[DFT (LDA)] TiSnS2Se2 [P2/m]: calculated energy band gap = 0.00 eV
[PET-OMAD-S (machine-learned potential)] Ta₃As₂P [#63]: average volume per atom = 16.6 Å³ per atom
[HSE06@PBE] ordered In₀.₅Ga₀.₅N (010) [#26], 17.7 Å thick: calculated smallest direct gap = 1.293 eV; vs measured: In0.5Ga0.5N (alloy, wurtzite, P63mc): band gap 1.75 eV (film, 295 K, optical absorption)
[AM05] Al₅AsSbP₃ [#6]: calculated energy band gap = 0.58 eV
[rSCAN] ordered GaAs₀.₇₅Sb₀.₂₅ [#25] (remark: doubtful: it includes the strain energy of another functional's geometry): formation energy = -0.39 eV/atom
[DFT (LDA)] MoTi₃N₂ [#44]: a-axis length = 4.110 Å, b lattice parameter = 4.115 Å, cell parameter along the c axis = 8.471 Å, ρ_calc = 6.203 g/cm^3, mean distance to the closest neighbouring atom = 1.998 Å, minimum interatomic distance = 1.960 Å
[HSE06@PBE] Ga2AlAs3 [Cm], (010) surface, 6.0 Å film: electron affinity = 4.61 eV
[DFT (r2SCAN)] wurtzite MgTe [P63mc], (11-20) surface, 9.1 Å film: surface energy γ = 0.35 J/m^2
[DFT-PBE] SnSSe, neutral Se-on-S antisite (SeS) (site 2 of 3) in a sheet, 27-atom host supercell (remark: doubtful): electron affinity = 5.15 eV
[DFT-PBE] PdAgLi₂ (110) [#225], 6.3 Å thick (remark: doubtful: it includes the strain energy of another functional's geometry): surface energy γ = 0.92 J/m^2
[MACE-MPA-0 (machine-learned potential)] ordered Ga₁.₅Al₀.₅O₃ [#8], neutral Al-on-Ga antisite (AlGa) (site 1 of 3), relative to the pure elements, supercell of 30 atoms: energy of formation = -2.85 eV
[EAM (force field)] AuPt [#123]: G_VRH = 40.97 GPa, Young's modulus (Voigt–Reuss–Hill average) = 115.0 GPa, mixing energy relative to Au and Pt in the Fm3̄m structure = 47.12 meV/atom, Poisson's ratio from the Hill-averaged bulk and shear moduli = 0.403, longitudinal acoustic velocity (polycrystalline average) = 3.634 km/s, vt (polycrystal) = 1.465 km/s
[DFT-PBE] Au₂S [#224], P-on-S substitution (PS), 1-in-8 replacement: ΔE_sub = 1.08 eV
[DFT-PBE] elpasolite InAgCs₂Cl₆: calculated largest energy gap near the Fermi level = 1.027 eV, calculated energy gap between occupied and unoccupied states = 1.027 eV
[PBE0] Al₃GaPSb₃ [#38]: calculated energy band gap = 1.49 eV
[DFT-PBE] Y3Sc4InN8 [Pmmm], neutral Y-on-Sc antisite, 32-atom cell, from the pure elements (remark: doubtful: it includes the strain energy of another functional's geometry): energy of formation = 0.45 eV
[DFT-PBE] Pb₅S₃SeTe (112̄0) [#160], 8.6 Å thick (remark: doubtful: it includes the strain energy of another functional's geometry): surface energy γ = 0.23 J/m^2
[DFT-PBE] PdPt₂ [#164], neutral Pd-on-Pt antisite (PdPt), in the palladium-rich limit, using a cell of 27 atoms: energy of formation = -0.06 eV
[DFT-PBE] full-Heusler SnFe₂Ti (110), 8.4 Å thick (remark: doubtful): work function = 4.34 eV
[DFT-PBE] Cs2AgVO4 [Cmc21]: CBM effective mass = 0.61 m₀
[SevenNet-0 (machine-learned potential)] SnGeSi2O8 [Pmmm] (remark: doubtful: the cell and its end members may not have kept one structure): excess enthalpy over a mechanical mixture of Pmmm GeSiO₄ and Pmmm SnSiO₄ = 12.09 meV/atom
[r2SCAN+SOC] RbAgF3 [Pm-3m], neutral Ag vacancy, 35-atom cell, from the pure elements (remark: doubtful: it includes the strain energy of another functional's geometry): energy of formation = 2.08 eV
[DFT-PBEsol] ordered Ta₀.₅Nb₀.₅N [#150] (remark: doubtful): average DOS within approximately ±0.4 eV of the Fermi level = 0.131 states/eV per atom
[HSE06@PBE] ordered AlP₀.₅As₀.₅ (112̄0) [#160], 13.8 Å thick: calculated energy band gap = 1.57 eV
[r2SCAN+rVV10] AgP₂BiSe₆ [#148], freestanding sheet, N = 2 layers: cleaving energy = 0.28 J/m^2
[PW91] IrK₄O₄ (100) [#87], 11.7 Å thick: maximum atom-resolved spin moment = 1.576 μB
[PBE+D3] LaTe₃ [#63] (remark: doubtful: it includes the strain energy of another functional's geometry): formation energy = -1.07 eV/atom
[DFT (LDA)] ordered Zr₀.₅Ti₀.₅Si (010) [#26], 5.1 Å thick (remark: doubtful: it includes the strain energy of another functional's geometry): surface energy γ = 2.65 J/m^2
[DFT (LDA)] gamma-InSe, freestanding sheet, N = 3 layers: electron affinity = 5.11 eV; vs measured: InSe (layered, R3m): electron affinity 4.45 eV (few layers)
[DFT (LDA)] GaInSSe [#160], freestanding sheet, N = 2 layers (remark: doubtful): electron affinity = 5.25 eV
[PET-MAD-S 1.6 (machine-learned potential)] rhombohedral Ni₃S₂: average volume per atom = 13.1 Å³ per atom; vs measured: volume 13.60 Å³/atom (diffraction)
[PBE+U] GeCrTe₃, freestanding sheet: VBM depth below vacuum = 4.83 eV